We ran PBEsol + SOC on indium tin antimonide (InSnSb) (P3m1, no. 156) and found that its phonon-limited resistivity at 300 K is 19 μΩ cm.
We ran r2SCAN on λ-WFe2 and found that its mean on site force constant (W) is 160 N/m and its mean on site force constant (Fe) is 227 N/m.
When rhombohedral Cr2S3 is calculated with r2SCAN (remark: without LO-TO splitting), the top optical phonon is 364 cm-1. Measurements on it find a highest zone-centre phonon of 363.5 cm⁻¹ (powder, Raman).
We ran r2SCAN on magnesium palladium platinum oxide (MgPd2PtO6) (Cmmm, no. 65) (at 300 K) and found that its median free path (heat carriers) is 120 nm, its median speed (heat carriers) is 3.2 km/s and its median lifetime (heat carriers) is 32 ps.